beta-cristobalite SiO2 (I-42d) / DFT (LDA) / single-crystal elastic constant C33: 87.59 GPa / single-crystal elastic constant C44: 24.77 GPa / ν (Hill average): 0.137 / aggregate compressional wave velocity VP: 5.014 km s⁻¹ / speed of sound (shear waves, polycrystal): 3.253 km s⁻¹ / ΘD (elastic): 451.3 K; vs expt.: SiO2 (P3121): Debye temperature 567 K (from elastic constants, from Voigt-Reuss-Hill speeds of measured elastic constants); SiO2 (amorphous): longitudinal speed of sound 5968 m/s (293 K), transverse speed of sound 3.76 km/s; SiO2 (amorphous, vitreous): Poisson's ratio 0.17 (298 K)
CdGaAlSe2TeS (P1) / DFT (r2SCAN) / conduction-band effective mass: 0.20 m_e
CaCu2Al (P6_3/mmc) / PET-OMAD-S (machine-learned potential) (remark: without LO-TO splitting) / top zone-centre optical mode: 337 cm^-1
Mn2AgSnSe4 (I-42m) / DFT (PBEsol) / density of states within about 0.2 eV of the Fermi energy: 0.542 states/eV per atom / highest spin moment of any atom: 3.890 Bohr magnetons
ZnCd5Se3Te3 (Pm) / DFT (r2SCAN) / hole eff. mass (directional harmonic avg.): 0.236 m_e
PtV2S6 (C2/m), under 6 GPa pressure / r²SCAN+SOC / density of states within about 0.2 eV of the Fermi energy: 0.171 states/eV per atom
ordered GaTe0.25Se0.75 (Cm) / SCAN / calculated minimum direct band gap: 1.037 eV
Mg2Sc2O5 (P63/mmc) / MN15-L / hole eff. mass (directional harmonic avg.): 1.614 m_e
SrFe2Se4 (I4/m) / SevenNet-0 (machine-learned potential) / average volume per atom: 24 A^3/atom
Sr2IrInO6 (C2/m), +1.5% biaxial strain in the (001) plane / DFT (r2SCAN) / maximum distance from In to its first-shell neighbors: 2.150 Å / out-of-plane strain normal to (001): -1.634 %
Cu6Hf2ZrAs6 (P-31m) / DFT (PBEsol) / formation energy per atom: -0.4 eV/atom
ordered Sn0.5Ge0.5O2 (Cmmm), (100) in-plane biaxial strain of +2.4%, no out-of-plane cell relaxation / GW (G0W0@HSE06) / calculated minimum direct band gap: 3.035 eV
HfWSe4 (P2/m) / rVV10 / incompressibility: 41 GPa
Cu2ZnGeSTe3 (Cm) / BLYP / calculated energy gap: 0.0 eV
CoAu5 (C2/m) / DFT (r2SCAN) (remark: doubtful: the cell may not be fully relaxed) / ρ: 17.32 g/cc / ⟨dNN⟩: 2.778 Å / lattice parameter b: 2.911 Å / cell parameter along the c axis: 7.978 Å / conventional unit cell angle β: 114.2 deg / Co-site bond length averaged over the 12 nearest neighbours: 2.816 Å
MoPO5 (C2/c) / DFT (PBEsol) / highest spin moment of any atom: 0.852 Bohr magnetons